Calculated properties

compound & space group & system & functional & remark & result & experimental value \\
\hline
tetragonal ordered Ca₀.₅Ba₀.₅ZrO₃ & No. 123 & - & PBE & doubtful & hole mass (harmonic mean over directions) 1.280 m_e & - \\
monoclinic HfZrSi₃ & No. 9 & -1.2% biaxial strain in the (001) plane & r²SCAN & - & longest distance from Si to its first shell of neighbours 3.092 Å; strain normal to the (001) plane 1.420 % & - \\
CdSnSe2 & P4mm & - & rev-vdW-DF2 & - & density of states within about 0.2 eV of the Fermi level 0.220 states/eV per atom; mean Fermi velocity 4.296 10⁵ m/s & - \\
Na2SeO & P63mc & - & TPSS & doubtful: it includes the strain energy of another functional's geometry & formation energy -0.90 eV/atom & - \\
orthorhombic IrWO₅ & No. 38 & - & PBEsol & - & formation energy -1.43 eV/atom & - \\
monoclinic HfPtSe₄ & No. 10 & -1% biaxial strain in the (100) plane & PET-OMat-S+D3(BJ) (machine-learned potential) & - & volume 22.4 Å³/atom & - \\
SnCuO2 & P4mm & - & LDA & doubtful & density of states within about 0.2 eV of the Fermi level 0.392 states/eV per atom & - \\
monoclinic GeSi₂O₆ & No. 5 & - & HSE03 & - & calculated band gap 6.20 eV & - \\
rhombohedral Sb₂Te₃ & No. 166 & - & PBE+D3(BJ) & - & bulk modulus 41 GPa & bulk modulus = 40 GPa (equation of state with B' = 4.0) \\
beta-pyrochlore CsOs₂O₆ & - & - & rev-vdW-DF2 & - & volume 14.6 Å³/atom & - \\
rhombohedral ordered In₀.₆Ga₀.₄P₀.₆As₀.₄ & No. 160 & at 4 GPa & PBE & doubtful: the gap is so narrow that the bands may be crossed or inverted & calculated smallest direct gap 0.126 eV & - \\
cubic Lu₃ZrP₄ & No. 221 & - & PET-OMAD-S (machine-learned potential) & - & bulk modulus 88 GPa & - \\
orthorhombic LaCoAl₄ & No. 51 & -0.8% uniaxial strain along [001] & PBEsol & - & lattice constant a 7.638 Å; lattice constant b 4.034 Å; lattice constant c 6.869 Å; density 4.798 g/cm³; mean distance to the nearest neighbour 2.531 Å; shortest distance from Co to its first shell of neighbours 2.291 Å & LaCoAl4 (Pmma): a = 7.701, b = 4.082, c = 7.023 Å (diffraction, on the paper's own axes); unstrained LaCoAl4 (orthorhombic, Pmma): density = 4.61 g/cm³ \\
monoclinic Ag₁₁CuSn₄ & No. 6 & -3% biaxial strain in the (001) plane & PBE & - & volume 18.8 Å³/atom & - \\
orthorhombic TaTiWMo & No. 59 & - & TPSS & - & density of states within about 0.2 eV of the Fermi level 1.008 states/eV per atom & - \\
zinc-blende BP & F-43m & +2.4% biaxial strain in the (110) plane, other dimensions held & PBEsol & - & energy relative to the unstrained cell 17.69 meV/atom; mean in-plane stress, positive in tension 9.886 GPa & - \\